DFT results

Compound; Space group; Case; observed; Functional; Result
SbVTe4; -; sheet; -; DFT (PBE); "density of states within about 0.2 eV of the Fermi level 0.504 states/eV per atom; spin polarisation near the Fermi level 30.45 %; largest spin moment on one atom 1.325 μB"
tetragonal RbMnTe2; I-4m2; (001)-plane biaxial strain: -1.5%; unstrained RbMnTe2 (I-4m2): a = 4.539, c = 15.055 Å (single crystal, single-crystal X-ray diffraction); DFT (PBEsol); "lattice constant a 4.255 Å; lattice constant c 14.57 Å; density 4.981 g/cm³; mean distance to the nearest neighbour 2.870 Å; shortest distance from Te to its first shell of neighbours 2.592 Å; longest distance from Te to its first shell of neighbours 2.592 Å"